First-principles data

rhombohedral HfTi3N4 (#166) | DFT-r2SCAN | net spin moment: 0.00 μ_B/atom
trigonal Mn4FeSn3 (#162) | DFT-r2SCAN | minimum site-exchange energy of two unlike atoms: 0.15 eV
tetragonal Zr3In2Al (#123) | r2SCAN+rVV10 | net spin moment: 0.00 μ_B/atom
orthorhombic Fe2Ga (#62) | DFT-r2SCAN | cell volume per atom: 12.4 Å³ per atom
rhombohedral Sr6P3N (#148) | DFT-r2SCAN | net spin moment: 0.00 μ_B/atom
ZnAl4 (R-3m) | DFT-r2SCAN | net spin moment: 0.00 μ_B/atom
orthorhombic NbW (#65) | DFT-r2SCAN | crystal density: 13.73 g cm⁻³ | E_hull (compound itself excluded from the hull): 18 meV per atom | cohesive energy: 7.23 eV/atom | electronic density of states at the Fermi level N(EF): 0.61 per eV per atom
gamma-molybdenum monocarbide (#187) | DFT-r2SCAN | cell volume per atom: 10.3 Å³ per atom
trigonal Ge3TeSe2 (#156) | DFT-r2SCAN | conduction-band density of states effective mass: 0.78 mₑ | hole density-of-states effective mass: 0.72 mₑ | r2SCAN-calculated average mh*: 0.22 mₑ | minimum energy separation to the next conduction band for states near the CBM: 0.32 eV | electron effective mass in the lightest direction: 0.12 mₑ | maximum directional electron effective mass: 0.31 mₑ
cubic V6NiGe (#200) | DFT-r2SCAN | cell volume per atom: 12.9 Å³ per atom
orthorhombic BaCaGa4O8 (#44) | DFT-HSE06 | formation energy: -2.33 eV/atom
ecandrewsite (zinc metatitanate) | rev-vdW-DF2 | cell volume per atom: 10.4 Å³ per atom
tetragonal Pb2HfTiO6 (#107) | G₀W₀@r2SCAN (with r2SCAN's spin-orbit coupling added) | smallest direct bandgap in single-shot GW (G₀W₀) with spin–orbit effects: 3.58 eV | calculated Eg,dir − Eg (G0W0+SOC): 0.25 eV
trigonal Mg4CdSe5 (#156), substitutional Bi impurity at the Se site | r2SCAN+rVV10, against HSE06's band edges | donor CTL below the CB minimum: 1.88 eV | acceptor ionization energy: 1.58 eV | depth of the defect's deepest level from the nearer band edge: 1.04 eV
orthorhombic TiGe (#62) | r2SCAN+rVV10 | crystal density: 6.33 g cm⁻³ | E_hull (compound itself excluded from the hull): 30 meV per atom | cohesive energy: 5.15 eV/atom | electronic density of states at the Fermi level N(EF): 0.21 per eV per atom; vs measured: TiGe (orthorhombic, Pmm2): density = 5.86 g/cm³
CsGaS3 (P21/c) | DD-r2SCANH with spin-orbit coupling | calculated band gap Eg: 4.73 eV; vs measured: band gap = 2.78 eV (powder, optical absorption edge)